First-principles data

1. B3NP2 (space group Imm2): GGA-PBEsol (remark: doubtful) average high-frequency dielectric constant 8.636, directionally averaged long-wavelength refractive index 2.939
2. rhombohedral Mg4Se3O5 (space group R3, No. 146): GGA-PBEsol average high-frequency dielectric constant 6.445, directionally averaged long-wavelength refractive index 2.539
3. CsCaBrCl2 (space group P4/mbm): GGA-PBEsol average high-frequency dielectric constant 2.970, directionally averaged long-wavelength refractive index 1.724, signed birefringence (n_ε − n_ω) 0.022
4. KTaO3 (space group Pm-3m), -2.4% uniaxial strain along [001]: r²SCAN average high-frequency dielectric constant 4.886, directionally averaged long-wavelength refractive index 2.211, signed birefringence (n_ε − n_ω) -0.014; vs measured: unstrained KTaO3 (Pm-3m): electronic permittivity = 4.3 (single crystal, infrared reflectivity); unstrained KTaO3 (cubic perovskite, Pm-3m): refractive index = 2.24 (single crystal, paraelectric phase)
5. monoclinic Zn4S2SeTe (space group Pm, No. 6): r2SCAN+D3(BJ) average high-frequency dielectric constant 6.255, directionally averaged long-wavelength refractive index 2.501
6. BaSrIn4O8 (space group Pm): AK13 average high-frequency dielectric constant 3.605, directionally averaged long-wavelength refractive index 1.899
7. trigonal ZrPd2O6 (space group P-31m, No. 162): AM05+U (remark: doubtful) average high-frequency dielectric constant 10.24, directionally averaged long-wavelength refractive index 3.200
8. triclinic NaLi3Zn2Ge2Se8 (space group P1, No. 1): GGA-PBEsol average high-frequency dielectric constant 5.996, directionally averaged long-wavelength refractive index 2.449
9. triclinic SiGeN2O (space group P1, No. 1): r2SCAN+D3(BJ)-ATM average high-frequency dielectric constant 3.657, directionally averaged long-wavelength refractive index 1.912
10. wurtz-stannite MgCu2SiSe4, uniaxial [010] strain of +2.4%: GGA-PBEsol (remark: doubtful) average high-frequency dielectric constant 8.441, directionally averaged long-wavelength refractive index 2.905
11. tetragonal CsNaOsO4 (space group I-4, No. 82): GGA-PBEsol (remark: doubtful) average high-frequency dielectric constant 2.628, directionally averaged long-wavelength refractive index 1.621
12. rhombohedral B12AsP (space group R3m, No. 160): GGA-PBEsol average high-frequency dielectric constant 7.671, average κ_L at 300 K 132.0 W/m·K, 300 K lattice thermal conductivity (LTC) transverse to the c axis 139.2 W/m·K, c-axis lattice thermal conductivity at 300 K 117.6 W/m·K, Tr(κ_L)/3 at 300 K with zero isotopic mass variance 143.4 W/m·K, directionally averaged long-wavelength refractive index 2.770
13. double perovskite Ba2ScNbO6: r²SCAN average high-frequency dielectric constant 4.757, directionally averaged long-wavelength refractive index 2.181, signed birefringence (n_ε − n_ω) 0.000
14. monoclinic Bi2TaNbO8 (space group C2, No. 5): r²SCAN average high-frequency dielectric constant 5.989, directionally averaged long-wavelength refractive index 2.447
15. tetragonal CuAl3As2Se2 (space group P-4m2, No. 115), at the lattice parameters of CuAl3As2Te2: r²SCAN (remark: doubtful) average high-frequency dielectric constant 8.061, directionally averaged long-wavelength refractive index 2.839
16. tetragonal CsKNa2Te2 (space group P4mm, No. 99): r²SCAN average high-frequency dielectric constant 3.910, directionally averaged long-wavelength refractive index 1.977, signed birefringence (n_ε − n_ω) -0.020
17. KNaTeBr2Cl4 (space group C2): r2SCAN+D3(BJ)-ATM average high-frequency dielectric constant 3.144, directionally averaged long-wavelength refractive index 1.773
18. cubic BaSrAuSb (space group F-43m, No. 216): EV93 (remark: doubtful) average high-frequency dielectric constant 17.89, directionally averaged long-wavelength refractive index 4.230
19. monoclinic Zn3STeSe (space group Cc, No. 9): GGA-PBEsol (remark: doubtful) average high-frequency dielectric constant 7.665, directionally averaged long-wavelength refractive index 2.769
20. tetragonal LiAgGa2S4 (space group I-42m, No. 121): r2SCAN+D3(BJ) average high-frequency dielectric constant 5.333, directionally averaged long-wavelength refractive index 2.309
21. orthorhombic Ca2Y2AgAuSe2Te4 (space group Amm2, No. 38), at the lattice parameters of Sr2Y2AgAuSe2Te4: GGA-PBEsol (remark: doubtful) average high-frequency dielectric constant 10.57, directionally averaged long-wavelength refractive index 3.252
22. Ga3AlPAs3 (space group Pmm2), +3% biaxial strain in the (001) plane: GGA-PBEsol (remark: doubtful: two programs disagree under PBEsol) average high-frequency dielectric constant 12.64, directionally averaged long-wavelength refractive index 3.555
23. tetragonal MgAs2 (space group I4122, No. 98): GGA-PBEsol (remark: doubtful) average high-frequency dielectric constant 11.96, average κ_L at 300 K 4.224 W/m·K, 300 K lattice thermal conductivity (LTC) transverse to the c axis 3.529 W/m·K, c-axis lattice thermal conductivity at 300 K 5.614 W/m·K, Tr(κ_L)/3 at 300 K with zero isotopic mass variance 4.248 W/m·K, directionally averaged long-wavelength refractive index 3.458
24. tetragonal MgBeSi2P4 (space group I-4, No. 82): GGA-PBEsol (remark: doubtful) average high-frequency dielectric constant 9.542, directionally averaged long-wavelength refractive index 3.089